{"compound": "WMoSe₃Te", "space_group": "P3m1, trigonal", "method": "PBEsol+DMFT", "largest local d moment surviving at long times in the paramagnet [μ_B]": 0.040, "maximum equal-time d-shell moment [μ_B]": 1.763}
{"compound": "K₂Li₂SSe", "space_group": "P4mm, tetragonal", "method": "DFT-PBEsol", "remark": "doubtful", "direction-averaged hole mass mh (harmonic mean) [mₑ]": 1.019}
{"compound": "rock-salt TiC", "space_group": "Fm-3m", "experiment": "volume 10.13 Å³/atom (diffraction)", "method": "MS-B86bl", "V/N [A^3/atom]": 10.2}
{"compound": "NbRhAl2", "space_group": "P4/mmm", "method": "DFT-PBEsol", "elastic constant C33 [GPa]": 230.1, "elastic constant C44 [GPa]": 126.8, "polarization-averaged intraband plasma energy [eV]": 4.806, "free-carrier plasma energy in the ab plane [eV]": 5.018, "bare c-axis plasma frequency ωp,c [eV]": 4.349, "mean ρ0 × λ over crystal directions [10⁻¹⁶ Ω m²]": 13.52}
{"compound": "Lu₆CoRhNi₄", "space_group": "I4/mmm, tetragonal", "method": "vdW-DF-cx", "DOS within ~0.4 eV of EF [states/eV per atom]": 0.635, "electron spin polarization in an energy window around EF [%]": 0.45, "maximum spin magnetic moment on a single atom [μ_B]": 0.567}
{"compound": "Fe2Co", "space_group": "P-3m1", "method": "optPBE-vdW", "net magnetic moment μ [Bohr magnetons per atom]": 2.29}
{"compound": "CuGaGe", "space_group": "P4/nmm, tetragonal", "method": "DFT (LDA)", "V/N [A^3/atom]": 15.9}
{"compound": "MoIr₂Al", "space_group": "P4/mmm, tetragonal", "method": "AM05", "DOS within ~0.2 eV of EF [states/eV per atom]": 0.295, "average vF [10⁵ m/s]": 6.965}